Calculated properties

Ba4AsSe2F (space group P2/m) by GLLB-SC => hole mass (harmonic mean over directions) 0.547 m_e
SiGe3O8 (space group P2) by hybrid DFT (HSE06) => calculated band gap 4.69 eV
theta-Al2O3 (space group C2/m), at 3 GPa by rigid-ion Morse (force field) => volume 8.8 Å³ per atom [measured: Al2O3 (C2/m) at ambient pressure: volume 9.37 Å³/atom (diffraction)]
AuGaS2 (space group P42/m) by DFT-PBEsol => volume 27.5 Å³ per atom
Ta2NbCN2 (space group Pm) by hybrid DFT (HSE06) (remark: without LO-TO splitting) => top optical phonon 751 cm⁻¹
YSc6InN8 (space group Cmmm) by rev-vdW-DF2 => calculated smallest direct gap 0.402 eV
Cs2SrRuO6 (space group Fm-3m) by DFT (r2SCAN) => density 5.462 g/cm³, mean distance to the nearest neighbour 2.174 Å, lattice constant a 8.748 Å, mean distance from the Ru site to its 6 nearest neighbours 1.858 Å
ZrPtSe2Te2 (space group P3m1) by rVV10 => density of states within about 0.2 eV of the Fermi level 0.235 states/eV per atom, shear modulus (Hill average) 23.43 GPa, Young's modulus (Hill average) 58.54 GPa, elastic constant C11 106.4 GPa, elastic constant C12 31.37 GPa, elastic constant C13 19.64 GPa
FeGe2 (space group Fmmm) by DFT-PBEsol => net moment 0.00 μB per atom
Hf3Mo2Pd (space group P4/mmm), on the lattice of Nb3Mo2Pd by DFT (r2SCAN) => density of states within about 0.2 eV of the Fermi level 0.830 states/eV per atom, Drude plasma energy (mean over directions) 5.267 eV, Drude plasma energy (in the basal plane) 5.629 eV, Drude plasma energy (along c) 4.455 eV, resistivity times mean free path, ρλ (mean over directions) 9.067 10⁻¹⁶ Ω m², resistivity times mean free path, ρλ (in the basal plane) 7.763 10⁻¹⁶ Ω m²
CrGa (space group P213) by DFT (r2SCAN) (remark: not the ground state; doubtful) => density of states within about 0.2 eV of the Fermi level 0.910 states/eV per atom
BaMg2Pb3S6 (space group C2/m) by MS0 (remark: doubtful: it includes the strain energy of another functional's geometry) => energy of formation -1.08 eV per atom
Ni2In2Sb (space group P-3m1) by PBEsol+DMFT => largest lasting moment of a d shell in the paramagnet 0.036 μB, largest instantaneous moment of a d shell 0.933 μB, mass enhancement of the quasiparticles 1.173
ZrP2O6F2 (space group P-3m1) by HSE06+D3(BJ) => calculated band gap 6.09 eV
solid hydrogen peroxide (HO) (space group P41212) by HSE06+D3 => volume 7.7 Å³ per atom [measured: volume 8.24 Å³/atom (diffraction)]
SnGeSi (space group P3m1) by SevenNet-l3i5 (machine-learned potential) => energy of formation 0.08 eV per atom
MgY3N (space group Pm-3m) by SCAN => density of states within about 0.2 eV of the Fermi level 1.043 states/eV per atom
pyrite-type SnO2, +1% uniaxial strain along [111], other dimensions held by rigid-ion Morse (force field) (remark: without LO-TO splitting) => top optical phonon 766 cm⁻¹ [measured: unstrained SnO2 (rutile, P42/mnm): highest zone-centre phonon 779.2 cm⁻¹ (powder, Raman)]
Na2MgZrS4 (space group P2/m) by hybrid DFT (HSE06) => calculated band gap 2.00 eV
Au3Ag2 (space group C2/m) by hybrid DFT (HSE06) => energy of formation -0.05 eV per atom
NaCuC2 (space group P4/mmm) by HISS+SOC => volume 17.5 Å³ per atom
Hf2AuNi (space group Amm2) by WC => density of states within about 0.2 eV of the Fermi level 0.975 states/eV per atom, mean Fermi velocity 2.450 10⁵ m/s
Pd7Al (space group Fm-3m) by EAM (force field) => lowest optical phonon at the zone centre (negative if imaginary) 76.61 cm⁻¹
Pd3Se2 (space group R32), at 7.5 GPa by HSEsol => volume 17.1 Å³ per atom